First-principles data

r²SCAN predicts that the (10-11) surface of TmPtP (space group P-6m2) (ending in P over Tm) has a vacuum work function of 4.06 eV. r²SCAN gives the (0001) hexagonal diplatinum silicide surface (Pt₃Si-terminated, with Pt₃Si₂ beneath) a vacuum work function of 5.18 eV. Experimentally, Pt2Si (I4/mmm) has a work function of 5.17 eV (photoemission in ultrahigh vacuum). r²SCAN gives the (211) B₃Ba₄CaN₆ surface (space group Im3̄m, cubic) (terminated by N (out of 3 N), with Ba₂CaB beneath) a vacuum work function of 2.72 eV. r²SCAN predicts that the (101) surface of Ce3Ni2B2N3 (space group I4/mmm) (ending in Ce over Ni) has a vacuum work function of 3.01 eV. r²SCAN gives the (010) LaPtSi₂ surface (space group Cmcm, orthorhombic) (Pt-terminated, with 2 Si beneath) a vacuum work function of 4.98 eV. r²SCAN predicts that the (011) surface of Ru7IrO16 (space group Immm) (ending in half a plane of RuO2 over O, Ru, O, RuO2, O, Ru, O and IrO2) has a vacuum work function of 5.27 eV. r²SCAN predicts that the (011) Mn₂RuSi₃Ti₃ surface (space group Amm2, orthorhombic) (Mn-terminated, with Si beneath) has a vacuum work function of 4.22 eV. r²SCAN gives the (100) PSTh surface (space group P4/nmm, tetragonal) (terminated by half a plane of PSTh, with PSTh beneath) a vacuum work function of 3.23 eV. r²SCAN gives the (001) surface of CoNi3 (space group Pmmm) (ending in half a plane of Ni over Ni and Co) a vacuum work function of 4.55 eV. r²SCAN predicts that the (110) B₂Ta₃ surface (space group P4/mbm, tetragonal) (Ta-terminated, with 2 Ta beneath) has a vacuum work function of 4.81 eV. r²SCAN gives the (0001) surface of Zr5Al3 (space group P63/mcm) (ending in 2 Zr over Zr3Al3) a vacuum work function of 3.15 eV. Experimentally, Zr5Al3 (phase not stated) has a work function of 3 eV (1550 K, approximate). r²SCAN predicts that the (001) surface of TiNb5C4 (space group C2/m) (ending in Nb over C and Nb) has a vacuum work function of 3.90 eV. r²SCAN predicts that the (0001) B₂DyRh₃ surface (space group P6/mmm, hexagonal) (terminated by half a plane of DyB₂, with 3 Rh beneath) has a vacuum work function of 3.24 eV. r²SCAN gives the (111) Co₄MgTb surface (space group F4̄3m, cubic) (terminated by half a plane of Co, with Tb beneath) a vacuum work function of 2.69 eV. r²SCAN predicts that the (101̄1) C₃Fe₁₇Y₂ surface (space group R3̄m, rhombohedral) (terminated by half a plane of Fe, with 2 Fe beneath) has a vacuum work function of 3.93 eV. r²SCAN predicts that the (110) B₄Ce₂Ni₅ surface (space group C2/m, monoclinic) (B-terminated, with Ni beneath) has a vacuum work function of 3.25 eV. r²SCAN predicts that the (0001) surface of ScMnSi (space group P-62m) (ending in Sc3Si over Mn3Si2) has a vacuum work function of 3.71 eV. r²SCAN predicts that the (011) C₄NTi₅ surface (space group Immm, orthorhombic) (N-terminated, with Ti beneath) has a vacuum work function of 5.04 eV. r²SCAN gives the (101) BeMgP₄Sn₂ surface (space group I4̄, tetragonal) (terminated by half a plane of Mg, with P beneath) a vacuum work function of 4.69 eV. r²SCAN gives the (110) NO₃Zr₈ surface (space group C2/m, monoclinic) (terminated by half a plane of O, with 2 Zr beneath) a vacuum work function of 3.99 eV. r²SCAN predicts that the (100) surface of Co2Ni (space group Cmcm) (ending in Co over Co) has a vacuum work function of 4.45 eV. r²SCAN predicts that the (0001) Fe₇Mo₆ surface (space group R3̄m, rhombohedral) (Mo-terminated, with Fe beneath) has a vacuum work function of 4.46 eV. r²SCAN predicts that the (111) IrRhTiZn surface (space group F4̄3m, cubic) (Ti-terminated, with Ir beneath) has a vacuum work function of 3.30 eV. r²SCAN gives the (001) Au₅Mn₂ surface (space group C2/m, monoclinic) (terminated by half a plane of Au, with Au, Mn, Au, Au and Mn beneath) a vacuum work function of 4.83 eV. r²SCAN gives the (100) thorium tetraboride surface (space group P4/mbm, tetragonal) (ThB-terminated, with B beneath) a vacuum work function of 3.35 eV. r²SCAN predicts that the (0001) CoRu₇ surface (space group P6̄m2, hexagonal) (CoRu₃-terminated, with 4 Ru beneath) has a vacuum work function of 4.90 eV. r²SCAN gives the (100) STeU surface (space group Pnma, orthorhombic) (Te-terminated, with S beneath) a vacuum work function of 5.27 eV. r²SCAN gives the (001) surface of BaIn4 (space group I4/mmm) (ending in half a plane of Ba over In) a vacuum work function of 2.96 eV. r²SCAN predicts that the (110) Hf₂In₃Mg surface (space group Cmmm, orthorhombic) (terminated by half a plane of In, with In and Hf beneath) has a vacuum work function of 4.30 eV. r²SCAN predicts that the (112) surface of La2Pd3ZnSn4 (space group P-4m2) (ending in PdSn over La2PdZnSn2) has a vacuum work function of 4.06 eV. r²SCAN gives the (101) B₂GeMn₅ surface (space group I4/mcm, tetragonal) (B-terminated, with Mn and Mn beneath) a vacuum work function of 4.36 eV. r²SCAN gives the (010) AgAu₂Ga₂MgY₃ surface (space group Amm2, orthorhombic) (Ga-terminated, with Au beneath) a vacuum work function of 4.43 eV.